[PBEsol] LuNiSi in I41md: atomic volume = 16.7 A^3/atom
[PBEsol] RbKCdO2 in I4mm, -1.5% biaxial strain in the (001) plane: atomic volume = 22.2 A^3/atom
[AM05] YCuSi in P4/nmm: atomic volume = 17.8 A^3/atom; vs experiment: YCuSi (P63/mmc): volume = 18.49 Å³/atom (diffraction)
[PBEsol] TaNb2VN4 in Pmm2, +3% biaxial strain in the (001) plane: atomic volume = 10.6 A^3/atom